Computed values

crystal	symmetry	case	method	remark	result	measured
InBP₂	No. 160	constrained to the GaBP₂ lattice	r2SCAN	-	density of electronic states g(E) within roughly 0.2 eV on either side of the Fermi level 0.056 states/eV per atom	-
PtK₂Br₄	No. 123	under biaxial strain of +0.8% in the (001) plane	PBE	without LO-TO splitting	highest-frequency Γ mode without LO–TO splitting 219 cm-1	unstrained PtK2Br4 (P4/mmm): highest zone-centre phonon = 232 cm⁻¹ (vibrational spectroscopy)
rutile GeO₂	No. 136	-	PBEsol	-	εs 13.9	static permittivity = 14.5 (single crystal, in the basal plane, infrared reflectance)
half-Heusler NiHfSi	-	under biaxial strain of -2.25% in the (001) plane	PET-OMat-S (machine-learned potential)	-	frequency of the lowest Γ-point optical mode (negative values denote imaginary frequencies) 246.4 cm-1	-
W2TeO9	Cm	-	LDA	-	electron effective mass m* 0.54 m_e	-
Cu₂AgSb	No. 156	-0.75% [112̄0] uniaxial strain	PBE	-	lattice parameter along the a axis 4.357 Å; lattice parameter c 12.97 Å; crystallographic density Dx 8.386 g/cm³; mean nearest-neighbour (NN) spacing 2.631 Å; shortest bond length from Ag to its first coordination sphere 2.530 Å; maximum first-shell bond length around silver 3.308 Å	-
SbRb₃	No. 225	constrained to the SbK₃ lattice	r2SCAN	-	calculated E_gap 1.51 eV	unstrained SbRb3 (β, Fm-3m): band gap = 1.0 eV
YMg	No. 187	-	PBEsol	-	crystallographic density Dx 3.441 g/cm³; mean nearest-neighbour (NN) spacing 3.303 Å; lattice parameter along the a axis 3.397 Å; lattice parameter c 16.40 Å; minimum Mg–neighbor distance d_min 3.211 Å	-
SnSiO4	C2221	-	PBEsol	-	atomic volume 16.2 Å3/atom	-
GaInAl₂Se₆	No. 146	-	LDA	-	formation enthalpy -0.63 eV atom⁻¹	-
SnSi₅C₆	No. 8	under biaxial strain of -3% in the (001) plane	PBE	-	atomic volume 10.8 Å3/atom	-
cubic ZnKF₃	-	+2% strain along [001], no Poisson relaxation	PBEsol	-	energy relative to the unstrained structure 1.598 meV per atom; applied uniaxial stress (σ > 0 for tension) 2.485 GPa	-
AuCl	I4/mmm	-	rev-vdW-DF2	-	density of electronic states g(E) within roughly 0.2 eV on either side of the Fermi level 0.326 states/eV per atom; mean Fermi velocity ⟨vF⟩ 6.215 10⁵ m/s	-
AlInCo₄Ru₂	No. 166	-	MACE-MPA-0 (machine-learned potential)	-	atomic volume 13.2 Å3/atom	-
MoZrCN	No. 160	-	r2SCAN	-	crystallographic density Dx 7.806 g/cm³; mean nearest-neighbour (NN) spacing 2.213 Å; lattice parameter along the a axis 3.183 Å; lattice parameter c 15.51 Å; ⟨dNN⟩ (Zr site, 6-fold coordination) 2.272 Å	-
fluorite-type CoSi₂	No. 225	-	GFN1-xTB (tight binding)	-	compression modulus 174 GPa	CoSi2 (Fm-3m): bulk modulus = 158 GPa (298 K, 660 A film on Si(100), from fitted C11 and C12, Brillouin scattering)
GaSc₅N₆	No. 123	-	PET-OMat-S+D3(BJ) (machine-learned potential)	-	formation enthalpy -1.79 eV atom⁻¹	-
InV₂C	No. 194	+3% [11̄00] uniaxial strain	PBEsol	-	lattice parameter along the a axis 3.051 Å; lattice parameter c 13.33 Å; crystallographic density Dx 7.197 g/cm³; mean nearest-neighbour (NN) spacing 2.235 Å; shortest bond length from V to its first coordination sphere 2.019 Å; maximum first-shell bond length around vanadium 2.050 Å	-
NbP	P63/mmc	-	PBEsol	-	formation enthalpy -0.58 eV atom⁻¹	-
B2 RuAl	-	-1% [111] uniaxial strain	SevenNet-l3i5 (machine-learned potential)	-	frequency of the lowest Γ-point optical mode (negative values denote imaginary frequencies) 230.3 cm-1	-
Ga₂SiO₅	No. 58	-	PBE	-	atomic volume 12.1 Å3/atom	-
ZnGaInO₄	No. 160	-1% [112̄0] uniaxial strain	PBEsol	-	lattice parameter along the a axis 3.320 Å; lattice parameter c 25.87 Å; crystallographic density Dx 6.379 g/cm³; mean nearest-neighbour (NN) spacing 1.983 Å; shortest bond length from Zn to its first coordination sphere 1.970 Å; maximum first-shell bond length around zinc 1.994 Å	ZnGaInO4 (amorphous): density = 5.9 g/cm³ (film, X-ray reflectivity)
NiCr2O4	Fd-3m	+3% biaxial strain in the (001) plane	rigid-ion Morse (force field)	-	atomic volume 10.7 Å3/atom	unstrained NiCr2O4 (Fd-3m): volume = 10.24 Å³/atom (302 K, diffraction)
MgSnTe₂	No. 187	external pressure of 2 GPa	rev-vdW-DF2	-	calculated E_gap 0.00 eV	-